- rutile MnF2 [P42/mnm]: LDA mean atomic volume 12.2 Å³/atom; vs measured: volume = 13.11 Å³/atom (diffraction)
- A15 Nb3Ge, +2% biaxial strain in the (110) plane, other dimensions held: LDA N(E) within ~0.2 eV of E_F 1.272 states/eV per atom, E(ε) − E(0) 15.19 meV per atom, average in-plane stress (σ_xx + σ_yy)/2 (tensile > 0) 7.783 GPa
- Ca3VO4 [Pm-3m]: HSE06 calculated electronic band gap 4.07 eV
- ordered Mg0.2Zn0.8O [R3m]: MACE-MPA-0 (machine-learned potential) (remark: without LO-TO splitting) highest-frequency Γ mode without LO–TO splitting 548 1/cm
- GaSn [I-4m2]: r2SCAN mean atomic volume 23.1 Å³/atom
- Hf2ZrS3Se3, 2D slab, +2% uniaxial strain along a shortest lattice vector, other dimensions held: PBEsol mean nearest-neighbour distance 2.569 Å, height difference Δz between the highest and lowest atoms 3.162 Å, minimum distance from Hf to its nearest neighbors 2.509 Å, longest Hf bond length in the first coordination shell 2.667 Å
- TbGaAs [P-6m2]: MACE-MPA-0 (machine-learned potential) lowest ω_opt(Γ) (< 0 if imaginary) 50.80 1/cm
- ordered Zr0.5Ti0.5N [P-6m2], started as P3m1: PBE formation enthalpy -1.60 eV atom⁻¹
- β-SnS [Cmcm]: LDA formation enthalpy -0.56 eV atom⁻¹; vs measured: SnS (Pnma): formation enthalpy = -100 kJ/mol (298 K)
- AuPb2Si2 [Aea2]: SevenNet-0 (machine-learned potential) G_H 10.18 GPa, Young's modulus (Voigt–Reuss–Hill average) 29.08 GPa
- AlMoCo6 [P-6m2]: EAM (force field) (remark: without LO-TO splitting) highest-frequency Γ mode without LO–TO splitting 318 1/cm
- ψ-Au3In2, +1.2% biaxial strain in the (0001) plane: PET-MAD-S 1.6 (machine-learned potential) mean atomic volume 21.6 Å³/atom
- CuSnO2 [P4mm], -1.5% uniaxial strain along [100]: LDA (remark: doubtful) E(ε) − E(0) 1.690 meV per atom
- CaTlScN2 [R3m]: PBEsol formation enthalpy -0.92 eV atom⁻¹
- Sr3SiSe [P3m1], at 4 GPa: GLLB-SC m_h* (harmonic average over directions) 0.798 m_e
- Ge3Si3N8 [P-6], +1.5% biaxial strain in the (0001) plane: PBEsol calculated smallest valence-to-conduction band gap at the same k-point 2.632 eV